Calculated properties

Calculations on Te substituting for Nb in tetragonal YNbO4 [I41/a] (25% Te) with GW (G₀W₀@r2SCAN) (remark: doubtful: a reported test of magnetic order or of stability may not show what is said of it) yield a calculated largest energy gap near the Fermi level of 2.105 eV and a calculated HOMO-LUMO energy gap ΔEHL of 1.782 eV. Experiment gives undoped YNbO4 (C2/c) an optical gap of 4.3 eV (luminescence excitation spectrum).
Calculations on ordered In0.25Al0.75Sb [#160] with DFT (PBEsol) yield a formation enthalpy of -0.09 eV atom⁻¹.
Calculations on an O_i× center in PdSn2 [#225] (Pd-rich limit, 24-atom supercell) with DFT (r2SCAN) yield a formation energy of -0.43 eV.
Calculations on Hf4NbS10 [#12] with rVV10 yield a DOS within ~0.4 eV of EF of 0.290 states/eV per atom.
With optPBE-vdW, we obtain for a Va_La× center (13-fold site) in MgLa2Y [#12] (32-atom simulation cell) a DOS within ~0.4 eV of EF of 1.372 states/eV per atom.
Calculations on a Va_C× center in Ti6CO2 [#58] (relative to the pure elements, supercell of 36 atoms) with DFT (r2SCAN) yield a formation energy of 2.08 eV.
With r2SCAN+D3(BJ), we obtain for a 2D slab of tungstenite (tungsten(IV) sulfide) [#194] (4-layer) a VBM depth below vacuum of 5.29 eV. Experiment gives WS2 (R3m) an ionisation energy of 5.74 eV (film, 1 layer).
Calculations on In4Al2P3As3 [#8] with DFT (r2SCAN) yield an atomic volume of 25.2 Å³/atom.
Calculations on Y5Sc3As2P6 [R-3m] with PET-OMAD-S (machine-learned potential) yield an atomic volume of 21.0 Å³/atom.
With HSE12s, we obtain for a 2D slab of ScInSnF6 [#143] (2-layer) (remark: doubtful) a VBM depth below vacuum of 7.99 eV.
Calculations on SmScSi [I4/mmm] with MACE-MPA-0 (machine-learned potential) yield an atomic volume of 23.7 Å³/atom. Experiment gives SmScSi (I4/mmm) a volume of 23.48 Å³/atom (diffraction).
With DFT (r2SCAN), we obtain for the Sc5CO5 (100) surface [#12] (4.7 Å thick) an electron work function of 2.21 eV.
With MS1, we obtain for the (110) facet of calcium pyrovanadate (Ca2V2O7) [#12] (16.7 Å thick) an E_vac − E_CBM of 3.18 eV.
With DFT (r2SCAN), we obtain for Co substituting for Cu (next to 8 Al and 2 Ru) in RuIrCu2Al8 [P422] (1 in 8) a DOS within ~0.4 eV of EF of 0.409 states/eV per atom.
With hybrid DFT (HSE06), we obtain for a Sn_As center (site 2 of 3) in Ga6As5Sb [#25] (on 1 of 20 sublattice sites) a calculated largest energy gap near the Fermi level of 0.758 eV and a calculated HOMO-LUMO energy gap ΔEHL of 0.000 eV.
Calculations on an As_Ga× center (site 2 of 5) in InGa5As4Sb2 [#156] (relative to the pure elements, supercell of 36 atoms) with PET-OMat-S+D3(BJ) (machine-learned potential) yield a formation energy of 1.51 eV.